Calculated properties

revPBE gives Ti$_{2}$CaSrO$_{6}$ in #123 a calculated lowest direct bandgap of 2.101 eV.
HSE06 hybrid DFT predicts that InBiS2 in P3m1 has a calculated lowest direct bandgap of 2.155 eV.
GW (G₀W₀@PBE) gives AlGaB$_{2}$N$_{4}$ in #156 a calculated lowest direct bandgap of 5.290 eV.
HSE06+D3(BJ) gives ZnHgSe$_{2}$ in #156 a calculated lowest direct bandgap of 0.818 eV.
In experiments on LiTaO3 (R3c), the smallest direct gap is 4.9 eV (298 K). DFT-LDA predicts that lithium tantalate in #127 has a calculated lowest direct bandgap of 2.644 eV.
Experiment gives In2Zn3S6 (P3m1) a band gap of 2.8 eV (optical absorption). PBE0 predicts that In$_{2}$Zn$_{3}$S$_{6}$ in #156 has a calculated lowest direct bandgap of 1.533 eV.
DFT-LDA gives GaScMg$_{3}$O$_{6}$ in #160 a calculated lowest direct bandgap of 2.723 eV.
Experiment gives PbS0.5Se0.5 (alloy, Fm-3m) a band gap of 0.33 eV (300 K). HSE06@PBE predicts that Pb$_{2}$SSe in #38 has a calculated lowest direct bandgap of 1.335 eV.
DFT (PBEsol) predicts that MgHgIn4S8 in F-43m has a calculated lowest direct bandgap of 1.029 eV.
GW (G₀W₀@PBE) gives MgZnSSe in Pmm2 a calculated lowest direct bandgap of 3.104 eV.
DFT-LDA predicts that GeF2 in P41212 has a calculated lowest direct bandgap of 4.202 eV.
Experiment gives unstrained HfO2 (monoclinic, P21/c) a smallest direct gap of 5.61 eV (powder, 300 K, diffuse reflectance). HSE06@PBE gives t-hafnium oxide ((001)-plane biaxial strain: -3%, cell clamped out of plane) a calculated lowest direct bandgap of 6.561 eV.
DFT-LDA gives NbTaAl$_{2}$O$_{8}$ in #8 (biaxially strained by +0.75% in the (001) plane) a calculated lowest direct bandgap of 3.748 eV.
HSE06 hybrid DFT gives Al$_{3}$Ga$_{3}$As$_{5}$Sb in #156 (biaxially strained by -1% in the (0001) plane) a calculated lowest direct bandgap of 0.728 eV.
In experiments on SnO2 (rutile, P42/mnm) at ambient pressure, the band gap is 3.5 eV. HSE06@PBE predicts that cubic tin dioxide in #205 (pressurized to 4 GPa) has a calculated lowest direct bandgap of 2.450 eV.
In the lab, unstrained Ge2SSe (alloy, Pnma) shows a smallest direct gap of 1.38 eV (polarised absorption and photoreflectance). DFT-LDA predicts that Ge2SSe in Pmc21 (+3% biaxial strain in the (001) plane, other dimensions held) has a calculated lowest direct bandgap of 0.931 eV.
Measurements on ZnS (P63mc) find a band gap of 3.91 eV (2H, 2 K, gap at Gamma). HSEsol gives wurtzite zinc sulfide in #186 (hexagonal wurtzite as starting point) a calculated lowest direct bandgap of 3.393 eV.
GLLB-SC predicts that SnGe$_{2}$S$_{3}$ in #8 has a calculated lowest direct bandgap of 0.734 eV.
PBE0@PBE predicts that InBa$_{2}$SbSe$_{5}$ in #36 (+0.75% strain applied along the [001] axis) has a calculated lowest direct bandgap of 2.641 eV.
LAK gives CuNaClI in #160 (pressurized to 2 GPa) a calculated lowest direct bandgap of 2.188 eV.
PBE0@PBE predicts that CsNaF2 in R-3m has a calculated lowest direct bandgap of 8.642 eV.
HSE06@PBE predicts that Sn$_{4}$Pb$_{2}$S$_{3}$Se$_{3}$ in #6 (-1% strain applied along the [001] axis) (remark: doubtful: the step to a band edge, which was taken from another method's bands, may not hold here) has a calculated lowest direct bandgap of 0.394 eV.
HSE06@PBE predicts that AlGaInN$_{3}$ in #156 has a calculated lowest direct bandgap of 1.861 eV.
In experiments on HgCs2Se2 (Pbam), the band gap is 2.9 eV (powder, diffuse reflectance). HSE06@PBE gives HgCs$_{2}$Se$_{2}$ in #55 a calculated lowest direct bandgap of 2.841 eV.